Simulation summary

Calculations on tetragonal Y-Sc-Au compound YSc2Au3 (P4/mmm, #123) with HSE06 hybrid DFT yield a calculated band gap of 0.00 eV.
With vdW-DF2, we obtain for andalusite (Al2SiO5) a calculated band gap of 4.99 eV. Measurements on it find a band gap of 9.2 eV (andalusite, 300 K, normal-incidence specular reflectance).
Calculations on cubic calcium zinc germanide (Ca2ZnGe) (Fm-3m, #225) with HSE06 hybrid DFT yield a calculated band gap of 0.00 eV.
With r2SCAN meta-GGA, we obtain for hexagonal Hf-Zr-Cu-Ga compound HfZrCu2Ga2 (P-6m2, #187) (+1% uniaxial strain along [0001], other dimensions held) a calculated band gap of 0.00 eV.
With r²SCANh, we obtain for SrPbSn2O6 (I-42m) (+3% biaxial strain in the (100) plane) a calculated band gap of 2.63 eV.
Calculations on trigonal tantalum niobium carbide (Ta5NbC3) (P31m, #157) with DFT (PBEsol) yield a calculated band gap of 0.00 eV.
Calculations on Ni2CuAl3 (P3m1) with HSE03 yield a calculated band gap of 0.00 eV.
Calculations on trigonal BaSrS2O8 (P-3m1, #164) with DFT (PBEsol) yield a calculated band gap of 5.10 eV.
Calculations on wolframite-type MgWO4 (P2/c, #13) (+1.5% uniaxial strain along [100], other dimensions held) with PBE0@PBE yield a calculated band gap of 5.83 eV. In experiments on MgWO4 (P2/c), the optical gap is 4.17 eV (at an unstated temperature, by ultraviolet–visible spectroscopy, on a sample made by solid-state reaction).
With HSE06 hybrid DFT, we obtain for monoclinic Fe-Co-Mn compound Fe3CoMn2 (C2/m, #12) (-1.6% biaxial strain in the (001) plane) a calculated band gap of 0.00 eV.
Calculations on monoclinic Ge2Bi2Se5 (Cm, #8) with HSE06 hybrid DFT yield a calculated band gap of 0.65 eV.
With HSE06+D3(BJ), we obtain for trigonal V3S3Se2Te (P3m1, #156) a calculated band gap of 0.00 eV.
With HSE12s, we obtain for Ta2AgCo3Ni2 (Cmmm) a calculated band gap of 0.00 eV.
Calculations on LaZrCo2Ge2 (P-3m1) with PBEsol+DMFT yield a calculated band gap of 0.00 eV.
With r2SCAN meta-GGA, we obtain for orthorhombic Ta4ReWMnCr (Pmm2, #25) a calculated band gap of 0.00 eV.
Calculations on trigonal hafnium zirconium titanium selenide (HfZrTiSe6) (P312, #149) (+1.5% biaxial strain in the (0001) plane, other dimensions held) with TASK yield a calculated band gap of 0.86 eV.